Calculations on NbWSe₂S₂ (P6̄m2, no. 187) (m/n superlattice, m = 4, n = 4) with PW91 yield a density of states within about 0.4 eV of the Fermi energy of 0.386 states/eV per atom.

With TPSS, we obtain for ThCr2Si2-type SrCo2P2 (I4/mmm) a density of states within about 0.4 eV of the Fermi energy of 0.642 states/eV per atom, a spin polarization near EF of 23.74 % and a largest on-site spin moment of 0.410 μ_B.

With DFT-LDA, we obtain for ordered In₀.₅Ga₀.₅Sb₀.₇₅P₀.₂₅ (Cmm2, no. 35) (m/n superlattice, m = 1, n = 1) a density of states within about 0.4 eV of the Fermi energy of 0.051 states/eV per atom.

With DFT-LDA, we obtain for AgCuAl intermetallic (I4mm, no. 107) a density of states within about 0.4 eV of the Fermi energy of 0.241 states/eV per atom.

Calculations on AgPd (P3m1) (2 + 2 superlattice) with DFT-LDA (remark: doubtful) yield a density of states within about 0.4 eV of the Fermi energy of 0.745 states/eV per atom.

In experiments on Ru (P63/mmc), the product of resistivity and mean free path is 5.06 10⁻¹⁶ Ω m² (film, by Fuchs' model, Fuchs-Sondheimer fit of resistivity against thickness). With DFT (PBEsol), we obtain for hexagonal close-packed ruthenium a density of states within about 0.4 eV of the Fermi energy of 0.807 states/eV per atom, an orientationally averaged unscreened plasma frequency of 8.907 eV, a Drude ħω_p (ab-plane component) of 8.557 eV, a c-axis unscreened plasma energy of 9.567 eV, an orientationally averaged ρλ figure of merit of 4.581 10⁻¹⁶ Ω m² and a ρ0λ within the basal plane of 5.123 10⁻¹⁶ Ω m².

With DFT (PBEsol), we obtain for ordered Ta₀.₅Nb₀.₅P (Imm2, no. 44) a density of states within about 0.4 eV of the Fermi energy of 0.247 states/eV per atom.

Calculations on ordered Nb₀.₅Ta₀.₅Si₂ (F222, no. 22) with WC yield a density of states within about 0.4 eV of the Fermi energy of 0.317 states/eV per atom.

Calculations on TaV intermetallic (Cmmm, no. 65) (m/n superlattice, m = 1, n = 1) with PBE+SOC yield a density of states within about 0.4 eV of the Fermi energy of 1.539 states/eV per atom.

Calculations on CaCdAsH (P4/mmm, no. 123) (m/n superlattice, m = 2, n = 2) with DFT (PBEsol) (remark: doubtful) yield a density of states within about 0.4 eV of the Fermi energy of 0.177 states/eV per atom.

With rev-vdW-DF2, we obtain for the tantalum molybdenum sulfide TaMoS₄ (P6̄m2, no. 187) (remark: doubtful) a density of states within about 0.4 eV of the Fermi energy of 0.331 states/eV per atom.

With RPBE, we obtain for MnFeCoNi2 (Pc) (2 + 2 superlattice) a density of states within about 0.4 eV of the Fermi energy of 1.198 states/eV per atom, a spin polarization near EF of -32.08 % and a largest on-site spin moment of 3.092 μ_B.